Computed values

Within PBE, Zr2Ge2TeO (#99) (at 5 GPa) (remark: doubtful: the average over energy may be far from the value at the Fermi level itself, and can even change the other way) is found to have a N(E) within ~0.2 eV of EF of 0.164 states/eV per atom.
insizwaite (platinum dibismuthide) was studied in PBE, where its N(E) within ~0.4 eV of EF equals 0.406 states/eV per atom.
L12 Fe3Ga (-1.6% uniaxial strain along [001]) was studied in PBE, where its mean atomic volume equals 12 Å³ per atom. Experimentally, unstrained Fe3Ga (Pm-3m) has a volume of 12.45 Å³/atom (diffraction).
CaMgRb2F6 (#225) was studied in PBE, where its mean atomic volume equals 16 Å³ per atom.
SnSi3C4 (P-43m) was studied in LDA, where its unit-cell edge length a equals 4.492 Å, its mass per unit volume equals 4.599 g/cm^3, its mean nearest-neighbour distance equals 1.925 Å, its minimum first-shell coordination distance d_min of Si equals 1.902 Å and its distance from silicon to the furthest atom in its first coordination sphere equals 1.902 Å.
PbZnTe2 (#115) was studied in PET-OMAD-S (machine-learned potential), where its formation energy from the elements equals -0.2 eV per atom.
HfSiC2 (#160) was studied in r²SCAN (remark: doubtful: the cell is unstable against strain in DFT), where its C44 equals 2.79 GPa and its ν (Hill average) equals 0.398.
Within Stillinger-Weber (force field), CdHgZnTe3 (P3m1) (-0.8% uniaxial strain along [11-20]) is found to have a mean atomic volume of 32 Å³ per atom.
Within revPBE, ZrTi2MoN4 (#160) (at 1.5 GPa) is found to have a N(E) within ~0.2 eV of EF of 0.462 states/eV per atom.
Ag2NiSn (#6) (+1.5% biaxial strain in the (001) plane) was studied in r²SCAN, where its N(E) within ~0.2 eV of EF equals 0.397 states/eV per atom, its energy relative to the unstrained structure equals 2.595 meV atom⁻¹ and its half-trace of the in-plane stress tensor (compression negative) equals 1.587 GPa.
SiGe (#51) (-2.4% uniaxial strain along [001], other dimensions held) was studied in Tersoff (force field), where its lowest zone-centre optic mode frequency (negative when imaginary) equals 177.3 cm^-1.
Within PBEsol, FePtNi (#44) is found to have a mean atomic volume of 12 Å³ per atom.